{"formula": "zincblende cadmium telluride", "sg": "F-43m, #216", "case": "3 GPa", "xc": "Stillinger-Weber (force field)", "volume [Å³ per atom]": 31.4, "expt.": "CdTe (F-43m) at ambient pressure: volume = 34.01 Å³/atom (diffraction)"}
{"formula": "AgAlCu", "sg": "P3m1, #156", "xc": "PET-OMat-S (machine-learned potential)", "volume [Å³ per atom]": 15.1}
{"formula": "AlAs2Ga", "sg": "P3m1, #156", "case": "2 GPa", "xc": "DFT-PBEsol", "volume [Å³ per atom]": 22.4}
{"formula": "SiSn7", "sg": "P-43m, #215", "xc": "DFT-PBEsol", "volume [Å³ per atom]": 32.8}